[DFT-r2SCAN] tetragonal V₂RuSi [P4₁22, No. 91]: calculated electronic band gap = 0.00 eV
[r2SCAN+rVV10] hexagonal KTaSe₃ [P6₃/mmc, No. 194]: V/N = 27.1 Å³ per atom
[DFT-r2SCAN] tetragonal Sc₂BC₂ [I4/mmm, No. 139]: bulk resistivity at room temperature = 20.2 uOhm cm
[DFT-r2SCAN] AlNb3O6 [P6322]: modulus of rigidity (G) = 132 GPa, Young's modulus = 319 GPa
[DFT-PBEsol] orthorhombic Sc₃O₄ [Cmcm, No. 63]: magnetic moment per atom = 0.00 μB/atom
[strained cells' levels (r2SCAN, without spin-orbit coupling)] LuCuZnAsP [P3m1], temperature: 900, bands: hse06, carriers: electrons, doping: 19: deformation potential Ξ of the conduction band = 1.6 eV
[DFT-r2SCAN] rhombohedral Ba₃Tm₂Lu₂O₉ [R3, No. 146] (remark: 4f levels left out): calculated electronic band gap = 4.16 eV
[DFT-PBEsol] cubic CaPd₂In [Fm3̄m, No. 225]: V/N = 18.5 Å³ per atom
[r2SCAN+rVV10] tetragonal Al₄SnSb₂Te [I4̄, No. 82], temperature: 300: c-axis lattice thermal conductivity at 300 K from the Boltzmann transport equation with r2SCAN = 24.04 W m⁻¹ K⁻¹, gain in phonon thermal conductivity at 300 K on removing isotope scattering (r2SCAN with a dispersion correction) = 5.2 %
[DFT-r2SCAN] tetragonal ZnAl₂SnAs₄ [I4̄, No. 82]: calculated electronic band gap = 1.14 eV
[Boltzmann equation in r2SCAN] monoclinic BePO₂N [Cc, No. 9], temperature: 300: lattice thermal conductivity (κ_xx + κ_yy + κ_zz)/3 at 300 K (r2SCAN, BTE) = 52.28 W m⁻¹ K⁻¹, smallest principal value of the lattice thermal conductivity tensor at 300 K calculated with the r²SCAN functional = 47.4 W m⁻¹ K⁻¹, ratio of maximum to minimum directional lattice thermal conductivity at 300 K from the Boltzmann transport equation with the r2SCAN functional = 1.26, ⟨Γ/ω⟩ (phonon BTE, r2SCAN, 300 K) = 0.50 %, off-diagonal share of the lattice thermal conductivity at 300 K from r2SCAN Boltzmann transport = 0.00 %
[r2SCAN+rVV10] TlBi3 [Im-3m]: modulus of rigidity (G) = 16 GPa, Young's modulus = 44 GPa
[DFT-r2SCAN] monoclinic SrCaYInTe₄ [P2/m, No. 10], temperature: 300: c-axis lattice thermal conductivity at 300 K from the Boltzmann transport equation with r2SCAN = 1.69 W m⁻¹ K⁻¹
[DFT-r2SCAN] orthorhombic CaAgVO₄ [Pnma, No. 62]: modulus of rigidity (G) = 33 GPa, Young's modulus = 84 GPa
[DFT-HSE06] GdSiBO5 [P31]: calculated smallest valence-to-conduction band separation at the same k-point = 7.16 eV, calculated fundamental gap including spin–orbit effects = 7.00 eV
[r2SCAN+rVV10] orthorhombic RbNbSe₃(110) slab [P2₁2₁2₁, No. 19], terminated at a different atomic plane: surface energy σ = 0.41 J/m^2
[DFT-r2SCAN] Ca2Rh3In [P63/mmc], (10-11) surface: WF = 3.02 eV
[DFT-HSE06] MgZnGe2As4 [I-4]: calculated smallest valence-to-conduction band separation at the same k-point = 1.15 eV
[DFT-r2SCAN] orthorhombic WB₂ (tungsten diboride) [Pmmn, No. 59], (110) slab: surface energy σ = 2.76 J/m^2
[DFT-r2SCAN] rhombohedral Mg₁₆Cr₃S₁₉ [R3, No. 146]: bulk elastic modulus = 81 GPa
[DFT-r2SCAN] monoclinic Be₂AlVO₆ [Cm, No. 8]: E_form = -2.75 eV per atom
[DFT-r2SCAN] delafossite copper indium oxide: E_form = -1.33 eV per atom
[DFT-r2SCAN] Ac3Pd4 [R-3]: modulus of rigidity (G) = 17 GPa, Young's modulus = 47 GPa
[DFT-HSE06] tetragonal AlN (aluminum nitride) [P4₂/mnm, No. 136]: V/N = 10.8 Å³ per atom; vs measured: AlN (P63mc): volume = 10.43 Å³/atom (diffraction)